Computed values

orthorhombic SiSe2 (space group Ibam), +3% equibiaxial strain in (100), other strain components zero
functional: rev-vdW-DF2
me*: 0.65 m0

3C-SiC
functional: r²SCAN
theoretical minimum direct band gap: 5.048 eV
expt.: smallest direct gap = 6.0 eV (cubic, 300 K)

Cu2BaS2 (space group I4/mmm), -2% [100] uniaxial strain
functional: PET-MAD-S 1.6 (machine-learned potential)
strain energy Es: 3.093 meV per atom
uniaxial stress σ (positive in tension): -2.653 GPa

LiMgAs (space group F-43m), -0.75% uniaxial strain along [001]
functional: GW (G₀W₀@PBE)
theoretical minimum direct band gap: 2.537 eV

AlInN2 (space group P3m1), biaxially strained by +1% in the (11-20) plane
functional: HSE06@PBE
theoretical VBM–CBM gap: 1.91 eV
expt.: Al0.5In0.5N (alloy, wurtzite, P63mc): optical gap = 2.56 eV (film, sputtered on sapphire, degenerate n-type 10^20-10^21 cm-3, Burstein-Moss shifted)

CuAlC2O6 (space group R-3)
functional: r²SCAN
remark: without LO-TO splitting
top zone-centre optical mode: 1433 cm⁻¹

Ni2NbSc (space group Pm), uniaxial strain ∥ [001]: +3%, transverse dimensions constant
functional: PBE
density of states N(E) averaged over approximately EF ± 0.2 eV: 0.792 states/eV per atom
average vF: 1.946 10⁵ m/s
strain energy Es: 7.288 meV per atom
uniaxial stress σ (positive in tension): 5.255 GPa

Cu3Ru (space group Fm-3m)
functional: PBE
lowest optical-branch frequency at the BZ center (negative for an imaginary mode): 158.5 cm⁻¹

AlBi3O6 (space group R3)
functional: PBEsol
hole eff. mass (directional harmonic avg.): 1.575 m0

TiZrPb2O6 (space group P4mm), biaxially strained by -1.2% in the (001) plane
functional: PET-OMat-S (machine-learned potential)
lowest optical-branch frequency at the BZ center (negative for an imaginary mode): 34.42 cm⁻¹

daubréelite (Cr2FeS4), -1.5% equibiaxial strain in (001), other strain components zero
functional: PBE
remark: not the ground state
largest single-site spin moment (m_max): 2.988 μB
strain energy Es: 4.619 meV per atom
mean in-plane stress (negative in compression): -2.525 GPa
expt.: Cr2FeS4 (Fd-3m): ordered moment = 4.2 μB (for Fe, at 4.2 K, by neutron diffraction, on a powder)

MoSSe, two-dimensional crystal
functional: SCAN
remark: doubtful
electron affinity (EA): 4.59 eV